First-principles data

formula  space group  system  method  remark  result  observed
Mn2F5  C2  -  r²SCAN+U  -  magnetic moment 0.00 μB/atom  -
Ca2Zn2P2Te  R-3m, rhombohedral  -  r²SCAN+rVV10  -  D_calc 4.29 g cm⁻³; decomposition energy ΔE_d (compound minus competing phases) 45 meV per atom; cohesive energy of the solid 3.59 eV/atom  -
rhombohedral lanthanum orthoferrite  -  element: Fe  PBEsol+U+V (U and V by linear response)  -  DFT+U+V bandgap E_g (PBEsol functional) 3.24 eV  -
In2TiBr6  P4/mnc  -  r2SCAN meta-GGA  -  cell volume per atom 30.7 A^3/atom  -
YAuGa  P63/mmc  -  r2SCAN meta-GGA  -  enthalpy of formation -0.89 eV/atom  -
CaAu4Zn2  I4/mmm  -  r2SCAN meta-GGA  -  K_0 107 GPa  -
U5N4Te3  P4/mmm, tetragonal  -  DFT (PBE)  -  D_calc 11.03 g cm⁻³; decomposition energy ΔE_d (compound minus competing phases) 26 meV per atom; cohesive energy of the solid 6.14 eV/atom; DOS at the Fermi level 1.54 per eV per atom  -
zavaritskite (bismuth oxide fluoride)  -  -  r²SCAN+D4  -  cell volume per atom 14.4 A^3/atom  volume 14.66 Å³/atom (diffraction)
YAc2AlO6  R-3  -  HSE06 hybrid DFT  -  magnetic moment 0.00 μB/atom  -
KNa4F5  R-3m, rhombohedral  -  r²SCAN+U  -  calculated bandgap 7.09 eV  -
Li2Ni5Ga  I4/mmm  -  DFT (PBE)  -  K_0 126 GPa  -
RbBeCl3  C2/m, monoclinic  -  r²SCAN+rVV10  -  cell volume per atom 24.9 A^3/atom  -
BaPdF4  I4/mcm, tetragonal  -  DFT (PBE)  -  magnetic moment 0.00 μB/atom  -
tetragonal barium acetylide  I4/mmm, tetragonal  -  r²SCANh  -  enthalpy of formation -0.10 eV/atom  formation enthalpy -74.9 kJ/mol (298.15 K)
Mg5Ni2Co3O9  Pmm2  -  r2SCAN meta-GGA  -  enthalpy of formation -1.99 eV/atom  -
KSnAs  P63mc, hexagonal  -  DFT (PBE)  -  enthalpy of formation -0.41 eV/atom  -
Mn(BF4)F2  P-1, triclinic  -  r²SCAN+U+rVV10  -  cell volume per atom 11.7 A^3/atom  -
Mg2Co3Ni  P63/mmc, hexagonal  -  r2SCAN meta-GGA  -  magnetic moment 0.84 μB/atom  -
Hf2BeAl3  P63/mmc, hexagonal  -  r2SCAN meta-GGA  -  cell volume per atom 16.1 A^3/atom  -
ScNiSi3  Cmmm, orthorhombic  -  r2SCAN meta-GGA  -  cell volume per atom 15.1 A^3/atom  -
Si4C12ClF15  P1, triclinic  -  r²SCAN+rVV10  -  cell volume per atom 13.5 A^3/atom  -
BeHCl  Cmc21, orthorhombic  start: r²SCAN  G₀W₀@r²SCAN  -  lowest direct QP gap from one-shot GW starting from r2SCAN 8.93 eV; lowest direct bandgap relative to the fundamental bandgap (one-shot GW from r2SCAN) 0.21 eV  -
NiV2Br6  P2/m, monoclinic  -  r²SCAN+rVV10  the magnetic order is undecided  maximum local magnetic moment 2.46 μB; net magnetization 0.00 T; energetic preference for ferromagnetism over the lowest-lying alternative ordering -73 meV per magnetic atom  -
CuCoO2 delafossite  -  -  HSE06 hybrid DFT  -  calculated minimum vertical gap between the valence and conduction bands 3.25 eV  -